InGaZnO₄ (indium gallium zinc oxide) in R3m, Er dopant on an In site, on 1 of 4 sublattice sites by PBEsol → calculated maximum gap around the Fermi energy 0.512 eV, calculated ε(lowest unoccupied) − ε(highest occupied) 0.000 eV; vs lab value: undoped InGaZnO4 (R-3m): band gap 3.5 eV (single crystal)
MgAl2Se4 in P-42m, In substituting for Al, 1 in 8 by GW (G0W0 from r²SCAN) → calculated maximum gap around the Fermi energy 3.341 eV, calculated ε(lowest unoccupied) − ε(highest occupied) 3.341 eV
Rb2CuAuCl2Br4 in I4/mmm by HSE06 → calculated maximum gap around the Fermi energy 2.136 eV, calculated ε(lowest unoccupied) − ε(highest occupied) 1.226 eV
K₂PbCr₂O₈ (potassium lead chromium oxide) in R3̄m by MN15 → calculated maximum gap around the Fermi energy 5.364 eV, calculated ε(lowest unoccupied) − ε(highest occupied) 5.364 eV
CaMnF₆ (calcium manganese fluoride) in P312, Sr dopant on a Ca site, on 1 of 6 sublattice sites by r²SCAN+rVV10 → calculated maximum gap around the Fermi energy 3.495 eV, calculated ε(lowest unoccupied) − ε(highest occupied) 3.495 eV
Na₂LaBiTe₄ (sodium lanthanum bismuth telluride) in P2/m, neutral La antisite on the Na site (site 2 of 2), 32 atoms per supercell by HSE06 → calculated maximum gap around the Fermi energy 1.825 eV
MgZnO₂ (magnesium zinc oxide) in Pmc2₁ by r²SCAN0 → calculated maximum gap around the Fermi energy 4.920 eV, calculated ε(lowest unoccupied) − ε(highest occupied) 4.920 eV; vs lab value: Mg0.5Zn0.5O (alloy): band gap 4.5 eV (film)
MgNiO₃ (magnesium nickel oxide) in R3̄, neutral Mg antisite on the Ni site, 40 atoms per supercell by EV93 → calculated maximum gap around the Fermi energy 1.115 eV, calculated ε(lowest unoccupied) − ε(highest occupied) 0.000 eV
AlYGeO₅ in Pbam by BLYP → calculated maximum gap around the Fermi energy 4.245 eV, calculated ε(lowest unoccupied) − ε(highest occupied) 4.245 eV
AlB2N3 in Pm, neutral N vacancy (site 2 of 6), 48-atom cell by r²SCANh → calculated maximum gap around the Fermi energy 1.699 eV, calculated ε(lowest unoccupied) − ε(highest occupied) 1.403 eV, total spin magnetic moment of the cell 1 μB, largest local spin magnetic moment μ_spin 0.124 μB
I in P2/c, neutral Cu interstitial, 32 atoms per supercell by HSE06+D3(BJ) → calculated maximum gap around the Fermi energy 0.955 eV; vs lab value: undoped I (Cmce): band gap 1.3 eV
HfAg₂RbCsSe₄ in P2, neutral Cs monovacancy, 36 atoms per supercell by LDA → calculated maximum gap around the Fermi energy 1.514 eV, calculated ε(lowest unoccupied) − ε(highest occupied) 0.000 eV
MgAg2GeS4 in Pmn21, Sb substituting for Ge, 1 in 4 by LDA → calculated maximum gap around the Fermi energy 0.594 eV, calculated ε(lowest unoccupied) − ε(highest occupied) 0.000 eV
Ga₂AlSb₃ (gallium aluminum antimonide) in Pmm2 by HSE06 → calculated maximum gap around the Fermi energy 1.045 eV, calculated ε(lowest unoccupied) − ε(highest occupied) 1.045 eV
Ba₂LaRuO₆ (barium lanthanum ruthenium oxide) in R3̄ by HSE06 → calculated maximum gap around the Fermi energy 2.273 eV, calculated ε(lowest unoccupied) − ε(highest occupied) 2.273 eV, largest local spin magnetic moment μ_spin 1.718 μB; vs lab value: Ba2LaRuO6 (P-1): ordered moment 1.96 μB (powder, for Ru, neutron diffraction)
In₄Al₃P₇ (indium aluminum phosphide) in R3m, neutral P monovacancy (site 5 of 7), 42 atoms per supercell by HSE06 (remark: doubtful) → calculated maximum gap around the Fermi energy 0.293 eV, total spin magnetic moment of the cell 0.500 μB, largest local spin magnetic moment μ_spin 0.047 μB
tetragonal SiS₂ by optB88-vdW → calculated maximum gap around the Fermi energy 3.179 eV, calculated ε(lowest unoccupied) − ε(highest occupied) 3.179 eV
MgY₂O₄ (magnesium yttrium oxide) in Imma, Sr dopant on an Y site (6-fold site), on 1 of 8 sublattice sites by HSE06 → calculated maximum gap around the Fermi energy 3.929 eV, calculated ε(lowest unoccupied) − ε(highest occupied) 0.669 eV, total spin magnetic moment of the cell 1 μB, largest local spin magnetic moment μ_spin 0.449 μB
ilmenite-type ZnSiO₃ in R3̄, Se dopant on a Si site, on 1 of 14 sublattice sites by HSEsol → calculated maximum gap around the Fermi energy 4.254 eV, calculated ε(lowest unoccupied) − ε(highest occupied) 4.254 eV
Zn₄STe₃ in Cm, Al dopant on a Zn site (site 4 of 4), Al doping level: 25% by r²SCAN+D4 → calculated maximum gap around the Fermi energy 1.015 eV, calculated ε(lowest unoccupied) − ε(highest occupied) 0.000 eV
β-Ga2Se3 in Cc, Hg substituting for Ga (site 2 of 2), 1 in 20 by B1WC → calculated maximum gap around the Fermi energy 1.273 eV, total spin magnetic moment of the cell 1 μB, largest local spin magnetic moment μ_spin 0.256 μB; vs lab value: undoped Ga2Se3 (β, Cc): band gap 1.96 eV (300 K, indirect, electroabsorption)
In₅GaN₆ (indium gallium nitride) in P2, neutral H interstitial, 24 atoms per supercell by HSE06 → calculated maximum gap around the Fermi energy 0.563 eV, calculated ε(lowest unoccupied) − ε(highest occupied) 0.000 eV
Sc₃NO₃ in P2₁/m, C dopant on a N site, on 1 of 4 sublattice sites by PBEsol (remark: doubtful) → calculated maximum gap around the Fermi energy 0.336 eV
In₅P₂AsSb₂ in I4̄m2, Sn dopant on an In site (next to 2 P and 2 Sb), on 1 of 25 sublattice sites by HSE06 → calculated maximum gap around the Fermi energy 0.232 eV, calculated ε(lowest unoccupied) − ε(highest occupied) 0.000 eV